{"compound": "monoclinic BaTi2GaO6", "space_group": "#8", "method": "r2SCAN", "heat of formation [eV/atom]": -2.8}
{"compound": "hexagonal Eu2AuZn2Sb3", "space_group": "#194", "system": "under an applied pressure of 0.5 GPa", "method": "BEEF-vdW", "density of electronic states g(E) within roughly 0.4 eV on either side of the Fermi level [states/eV per atom]": 1.395, "near-E_F spin polarization [%]": 91.65, "maximum site-projected spin moment [Bohr magnetons]": 6.621}
{"compound": "monoclinic Zn2SnAs3", "space_group": "#8", "system": "chemically ordered, Imm2", "method": "N12", "density of electronic states g(E) within roughly 0.4 eV on either side of the Fermi level [states/eV per atom]": 0.419}
{"compound": "monoclinic C28H18N2O2", "space_group": "#14", "system": "under an applied pressure of 4.5 GPa", "method": "r2SCAN+D4", "calculated direct band gap [eV]": 0.172, "experiment": "C28H18N2O2 (P21/c): optical gap 1.7 eV (film, UV-vis absorption edge)"}